Simulation summary

Compound	Symmetry	System	Functional	Remark	Result	measured
defect chalcopyrite Ga2CdSe4	-	-	SevenNet-l3i5 (machine-learned potential)	-	volume per atom 27 Å³ per atom	volume = 25.28 Å³/atom (diffraction)
PbZnI4	R-3m	-	HSE	-	theoretical bandgap 2.2 eV	-
ZrSiO4	Cmmm	-	LDA+U	-	volume per atom 10 Å³ per atom	ZrSiO4 (I41/amd): volume = 10.95 Å³/atom (diffraction)
Cs2PdBr4	P4/mmm	-	GGA-PBEsol	-	wavenumber of the lowest-lying optical phonon at the Brillouin zone centre (negative if imaginary) 49.62 cm^-1; average high-frequency dielectric constant 3.000; directionally averaged long-wavelength refractive index 1.732	-
3C-SiC	-	-1% uniaxial strain along [001]	PET-OMAD-S (machine-learned potential)	-	wavenumber of the lowest-lying optical phonon at the Brillouin zone centre (negative if imaginary) 783.0 cm^-1	-
WCa3O6	R-3	at 8 GPa	GGA-PBEsol	-	wavenumber of the lowest-lying optical phonon at the Brillouin zone centre (negative if imaginary) 97.73 cm^-1; average high-frequency dielectric constant 4.108; directionally averaged long-wavelength refractive index 2.027; birefringence Δn (ne − no) -0.049	-
IrTiO4	Cmmm	+1% uniaxial strain along [001]	MACE-MPA-0 (machine-learned potential)	-	strain energy 0.826 meV atom⁻¹; σ (uniaxial, tension positive) 2.375 GPa	-
Zn3CdS2Se2	P3m1	at 8 GPa	GGA-PBE	-	lattice parameter a 3.856 angstrom; c lattice constant 12.93 angstrom; theoretical density 5.292 g/cm³; mean NN distance 2.353 angstrom; shortest Cd–X distance (X in the first shell) 2.452 angstrom; distance from cadmium to the furthest atom in its first coordination sphere 2.536 angstrom	-
Sn2Hf2TeS3Se4	-	two-dimensional structure, -2% biaxial strain in its plane	GGA-PBE	-	strain energy 5.815 meV atom⁻¹; mean normal membrane stress (tension positive) -1.150 N/m	-
Ga2V2Ta	P4/mbm	-	GGA-PBE	-	volume per atom 15 Å³ per atom	-
TiPbBa2O6	Pmm2	-	DFT-LDA	-	theoretical bandgap 0.3 eV	-
ReSTe	R3m	-	DFT-LDA	-	N(E) within ~0.2 eV of EF 0.774 states/eV per atom; mean Fermi speed 3.062 10⁵ m/s	-
HfSeTe	P3m1	-	DFT-LDA	-	N(E) within ~0.2 eV of EF 0.233 states/eV per atom; mean Fermi speed 4.282 10⁵ m/s	-
Ga3As2Sb	P3m1	on the lattice of In3As2Sb	GGA-PBEsol	-	second-order elastic constant C44 24.43 GPa; Poisson's ratio (Voigt–Reuss–Hill average) 0.035; longitudinal sound speed in the polycrystalline material 3.452 km s⁻¹; S-wave velocity of the polycrystalline material 2.397 km s⁻¹; θD from the mean sound velocity 248.7 K	-
Sn4Se5S3	Cm	+3% uniaxial strain along [001]	MACE-MPA-0+D3(BJ) (machine-learned potential)	-	strain energy 1.669 meV atom⁻¹; σ (uniaxial, tension positive) 0.722 GPa	-
Zn3CdO4	Amm2	on the lattice of MgZn3O4	GGA-PBEsol	-	me* 0.10 m0	-
AlZr4SiC2	Pm	at 20 GPa	GGA-PBEsol	-	lattice parameter a 4.920 angstrom; unit-cell parameter b 3.188 angstrom; c lattice constant 7.418 angstrom; theoretical density 6.415 g/cm³; mean NN distance 2.255 angstrom; first-shell ⟨d⟩ at the Zr site 2.291 angstrom	-
PbHfO3	Pnma	-	WC	-	formation energy -2.7 eV per atom	-
GeSc2Te4	I-4m2	-	RPBE	doubtful: the gap is so narrow that the bands may be crossed or inverted	theoretical bandgap 0.1 eV	-
Ba2MnFeF8	P21/m	-	PBE+U	-	volume per atom 17 Å³ per atom	-
1T-CrSe2	-	-	rev-vdW-DF2	-	total magnetic moment per atom 0.7 μB/atom	-
Ni4B3	C2/c	-1% biaxial strain in the (001) plane	DFT-LDA	-	distance from nickel to the furthest atom in its first coordination sphere 2.221 angstrom; (001) out-of-plane strain 0.966 %	-
Hf3GeO8	Amm2	-	GGA-PBE	-	theoretical direct band gap 2.310 eV	-
WMo3Se8	Pm	-	PBE+D3(BJ)	-	N(E) within ~0.4 eV of EF 0.307 states/eV per atom	-
PbTi3O8	Cmmm	-	HSE	-	theoretical direct band gap 2.509 eV	-
TiHf3Si4	Cmmm	-	AM05	-	N(E) within ~0.2 eV of EF 0.273 states/eV per atom	-
PdIn4	C2/m	-	PET-OMat-S (machine-learned potential)	-	volume per atom 24 Å³ per atom	-
B5P3As2	R3m	-	GFN1-xTB (tight binding)	-	S-wave velocity of the polycrystalline material 5.778 km s⁻¹; θD from the mean sound velocity 818.5 K	-
4H-Ge	-	+1% biaxial strain in the (0001) plane	GGA-PBEsol	without LO-TO splitting	highest-frequency Γ mode without LO–TO splitting 280 cm^-1	unstrained Ge (diamond, Fd-3m): highest zone-centre phonon = 300.7 cm⁻¹ (single crystal, 298 K, Raman scattering)
ZrTaPtZn	P4mm	-	GGA-PBEsol	-	N(E) within ~0.2 eV of EF 0.919 states/eV per atom; mean Fermi speed 3.791 10⁵ m/s	-
Na2Ag2Cl3Br	Pmm2	+2.4% biaxial strain in the (001) plane	GGA-PBE	-	distance from sodium to the furthest atom in its first coordination sphere 3.001 angstrom; (001) out-of-plane strain -2.215 %	-
InCuF2Cl2	P4mm	-	PBE+D3(BJ)	-	volume per atom 17 Å³ per atom	-